Computed values

Nb₂ZrSnS₈ [P3m1, #156] was studied in GFN1-xTB (tight binding) (remark: doubtful: it relaxed to a cell whose proportions differ from the given one's by over 8%), where its electronic density of states near the Fermi level (within about 0.4 eV) equals 0.718 states/eV per atom.

rutile SnO₂ was studied in PBEsol (remark: doubtful: it includes the strain energy of another functional's geometry), where its E_f equals -1.74 eV atom⁻¹. As measured, it has a formation enthalpy of -577.63 kJ/mol, or -1.9956 eV/atom (tetragonal, 298 K).

In₅P₂AsN₂ [Cm, #8] was studied in PBEsol, where its calculated electronic band gap equals 0.00 eV.

Rh was studied in optB88-vdW, where its stiffness matrix element C44 equals 179.9 GPa, its isotropic Poisson ratio (VRH) equals 0.260, its longitudinal sound velocity v_l (polycrystalline) equals 6.138 km s⁻¹, its transverse wave speed c_T in a polycrystalline solid equals 3.496 km s⁻¹ and its Debye characteristic temperature from elastic data equals 479.6 K. In experiments on it, the C44 is 184.1 GPa (single crystal, 300 K), the Poisson's ratio is 0.26 (fcc, 293 K), the longitudinal speed of sound is 6.19 km/s, the transverse speed of sound is 3.64 km/s and the Debye temperature is 480 K (0 K).

Within SevenNet-0 (machine-learned potential), VHfO₄ [Pc, #7] is found to have a lowest ω_opt(Γ) (< 0 if imaginary) of 56.98 cm-1.

orthorhombic PbCl₂ (-0.8% [100] uniaxial strain) was studied in PBEsol, where its calculated lowest direct band-gap energy E_dir equals 3.897 eV. Measurements on unstrained PbCl2 (orthorhombic, Pnma) find a band gap of 4.86 eV (5 K, from n=1 and n=2 excitons, assumed hydrogenic, exciton series).

Within PBEsol, L12 CdPt₃ is found to have an E_f of -0.17 eV atom⁻¹.

NaKBr₃ [R3̄c, #167] was studied in PBE, where its D_calc equals 2.989 g/cm³, its mean NN distance equals 2.999 angstrom, its lattice parameter a equals 8.399 angstrom, its length of lattice vector c equals 16.46 angstrom and its ⟨d_NN⟩ (Na site, 6-fold coordination) equals 2.902 angstrom.